First-principles data

According to a photodiode's simulation (drift-diffusion, with HSE06's gap and AMSET on r2SCAN+U's bands), Cu2O2Sr (I4_1/amd) has a bandwidth-efficiency product of 0.00 GHz and a quantum efficiency at 670 nm of 0.00 %.
At the DFT-HSE06 level, CrCsLiO4 (F-43m) shows a computed least direct gap of 4.45 eV.
At the DFT-r2SCAN level, OsSiZr(1 1 2) (Pnma) shows a surface energy of 2.27 J/m2.
According to Boltzmann equation in r2SCAN+U, with Tb's mass set to 45, MnNiO6Tb2 (P2_1/c) (temperature: 300, grain: 50, mass of: Tb, mass: 45.0) (remark: without scattering by spins) has a mean lattice thermal conductivity at 300 K by the Boltzmann equation in r2SCAN+U, with one element's mass changed of 8.94 W/(m K), a lattice thermal conductivity in its best direction at 300 K by the Boltzmann equation in r2SCAN+U, with one element's mass changed of 9.71 W/(m K), a lattice thermal conductivity in its worst direction at 300 K by the Boltzmann equation in r2SCAN+U, with one element's mass changed of 8.52 W/(m K), a ratio of the best direction's lattice thermal conductivity to the worst's at 300 K by the Boltzmann equation in r2SCAN+U, with one element's mass changed of 1.14, a mean lattice thermal conductivity with one isotope of each element at 300 K by the Boltzmann equation in r2SCAN+U, with one element's mass changed of 8.98 W/(m K) and a lattice thermal conductivity along a at 300 K by the Boltzmann equation in r2SCAN+U, with one element's mass changed of 8.69 W/(m K).
According to DFT-r2SCAN, antiperovskite CLa3Pb(1 0 0) has a surface energy of 0.74 J/m2.
At the Boltzmann equation in the hybrid HSE06 level, Gd3O6Sc (Cmc2_1) shows a share of the lattice thermal conductivity that is tunnelling between modes at 300 K by the Boltzmann equation in HSE06 of 12.74 % and a mean width of the phonons, as a share of their frequency, in HSE06 at 300 K of 2.8 %.
At the DFT-r2SCAN level, ordered Mg0.75Zn0.25Te (I-42m) (temperature: 300) shows a lattice thermal conductivity in its best direction at 300 K by the Boltzmann equation in r2SCAN of 12.14 W/(m K), a mean lattice thermal conductivity with one isotope of each element at 300 K by the Boltzmann equation in r2SCAN of 12.52 W/(m K), a share of the heat-carrying phonons' scattering that is by four-phonon collisions at 300 K by the Boltzmann equation in r2SCAN of 17.3 %, a free path beyond which half of the heat is carried at 300 K by the Boltzmann equation in r2SCAN of 233.2 nm, a lattice thermal conductivity along a at 300 K by the Boltzmann equation in r2SCAN of 12.14 W/(m K) and a lattice thermal conductivity along b at 300 K by the Boltzmann equation in r2SCAN of 12.14 W/(m K).
According to DFT-r2SCAN, schafarzikite-type O4Sb2Zn has an energy of formation of -1.48 eV/atom.
According to r2SCAN+rVV10, GaLa2Te (Cmcm) has a free path beyond which half of the heat is carried at 300 K by the Boltzmann equation in r2SCAN of 23.3 nm and a share of the heat-carrying phonons' scattering that is by four-phonon collisions at 300 K by the Boltzmann equation in r2SCAN of 10.9 %.
According to DFT-HSE06, As2BiHoO8 (I-4m2) (remark: 4f levels left out) has a computed least direct gap of 4.79 eV and a computed band gap with spin-orbit coupling of 4.33 eV.
According to DFT-r2SCAN, GaLaO6Te (P312) has a density of 5.96 g/cm³, an energy above competing phases of -32 meV/atom and a cohesive energy of 5.14 eV/atom.
At the r2SCAN+U+rVV10 level, MgO5V2 (Cmcm) shows a largest atomic moment of 0.70 μB, a magnetisation of 0.00 T and a lead of parallel spins over the best other order of -3 meV per magnetic atom.
According to DFT-PBEsol, CSc2 (P-3m1) has a density of 3.21 g/cm³, an energy above competing phases of 35 meV/atom and a states at Fermi level of 0.98 per eV per atom.
At the Meep, on r2SCAN level, AlB3Sc (Cmcm) shows a wire-grid extinction ratio at 365 nm of 30.3 dB and a wire-grid transmittance at 365 nm of 65 %.
According to DFT-HSE06, In2S8Zn5 (I-4m2) has a computed band gap of 2.64 eV. When In2S8Zn5 (P3m1) is measured, the band gap is 2.88 eV (powder, diffuse reflectance).
At the DFT-r2SCAN level, Mg2Tl (P-62m) shows an energy of formation of -0.06 eV/atom.
According to r2SCAN+rVV10, ErO4Rb5 (Pmmn) has an energy of formation of -1.88 eV/atom.
According to r2SCAN, of the electrons alone, at long wavelengths, defect chalcopyrite CdIn2Te4 (I-4) has a birefringence of 0.008 and a refractive index of 2.908.
At the DFT-r2SCAN level, LiNi5 (C2/m) shows a bulk modulus of 168 GPa.
According to DFT-r2SCAN, the (10-11) surface of SrAlGe (P-6m2) has a surface energy of 0.65 J/m2.
According to DFT-r2SCAN, Ba2Ir3O8 (C2/m) has a computed least direct gap of 0.27 eV.
At the r2SCAN with spin-orbit coupling level, Au2Ni4Si7 (C2/m) shows an inversion energy by r2SCAN (negative if inverted) of -0.39 eV.
According to B3LYP, hexagonal GaInO3 has a volume of 11.8 Å³/atom. Measurements on it find a volume of 11.42 Å³/atom (diffraction).
At the Boltzmann equation in r2SCAN, with Al's mass set to 69.7 level, calcium ferrite-type Al2CaO4 (temperature: 300, mass of: Al, mass: 69.7) shows a mean lattice thermal conductivity at 300 K by the Boltzmann equation in r2SCAN, with one element's mass changed of 12.01 W/(m K), a lattice thermal conductivity in its best direction at 300 K by the Boltzmann equation in r2SCAN, with one element's mass changed of 16.89 W/(m K), a lattice thermal conductivity in its worst direction at 300 K by the Boltzmann equation in r2SCAN, with one element's mass changed of 9.46 W/(m K), a ratio of the best direction's lattice thermal conductivity to the worst's at 300 K by the Boltzmann equation in r2SCAN, with one element's mass changed of 1.78, a mean lattice thermal conductivity with one isotope of each element at 300 K by the Boltzmann equation in r2SCAN, with one element's mass changed of 12.09 W/(m K) and a mean width of the phonons, as a share of their frequency, at 300 K by the Boltzmann equation in r2SCAN, with one element's mass changed of 1.50 %.
According to DFT-r2SCAN, wurtzite GaSb(10-10) has an ionization energy of 4.64 eV. Experimentally, GaSb (F-43m) has an ionisation energy of 4.76 eV.
According to DFT-r2SCAN, GdLa2Si2 (P4/mbm) has a net moment of 0.00 μB/atom.
According to DFT-r2SCAN, Fe6Ga (C2/m) has a largest atomic moment of 2.71 μB, a magnetisation of 2.14 T, a size of the spin polarisation at Fermi level of 31 % and a lead of parallel spins over the best other order of 107 meV per magnetic atom.
At the r2SCAN+rVV10 level, ScTe (P6_3/mmc) shows a volume of 25.1 Å³/atom. Measurements on it find a volume of 24.71 Å³/atom (293 K, diffraction).
At the DFT-r2SCAN level, RuZn (P4/nmm) shows a spin polarisation of the current, negative for the minority spin of 0.00 %, a lowest plasma frequency of any direction of 3.25 eV, a highest plasma frequency of any direction of 3.45 eV, a resistivity times mean free path of 21.9 10⁻¹⁶ Ω m², a resistivity times mean free path, along the best axis of 21.3 10⁻¹⁶ Ω m² and a resistivity times mean free path, along the worst axis of 23.1 10⁻¹⁶ Ω m².
At the DD-RSH-CAM with spin-orbit coupling level, ZnInAsSe (R3m) shows a computed band gap of 1.10 eV.
At the DFT-HSE06 level, GaMg2N4P (Pmn2_1) shows a volume of 10.9 Å³/atom.
At the DFT-r2SCAN level, GeReZr (P-62m) shows a density of 11.62 g/cm³, an energy above competing phases of -40 meV/atom, a cohesive energy of 6.33 eV/atom and a states at Fermi level of 0.25 per eV per atom.